DFT results

the nickel vanadium oxide Ni₅VO₈ (space group No. 216) was studied in r2SCAN+U, where its calculated band-gap energy equals 1.04 eV.
As measured, AgFeO2 (3-layer polytype, R-3m) has an optical gap of 1.82 eV (powder, diffuse reflectance). Within r2SCAN+U, AgFeO2 (space group I-42d) is found to have a calculated band-gap energy of 1.03 eV.
thallium hexachlorostannate (space group No. 225) was studied in hybrid DFT (HSE06), where its calculated band-gap energy equals 3.65 eV.
Within DFT (r2SCAN), the lanthanum osmium oxide LaOsO₄ (space group No. 36) is found to have a calculated band-gap energy of 0.96 eV.
the cesium rubidium zirconium fluoride CsRbZrF₆ (space group No. 146) was studied in hybrid DFT (HSE06), where its calculated band-gap energy equals 9.09 eV.
the calcium magnesium nitride Ca₃Mg₃N₄ (space group No. 156) was studied in DD-RSH-CAM, where its calculated band-gap energy equals 2.58 eV.
Within GW (G0W0 from r2SCAN), lithium potassium sulfate (space group No. 173) is found to have a calculated band-gap energy of 9.14 eV.
bismuth chloride (space group No. 62) was studied in hybrid DFT (HSE06), where its calculated band-gap energy equals 4.29 eV.